We ran MACE-MPA-0+D3(BJ) (machine-learned potential) on NaO (P6̄2m) and found that its mean atomic volume is 13 Å³/atom. In experiments on it, the volume is 12.48 Å³/atom (diffraction).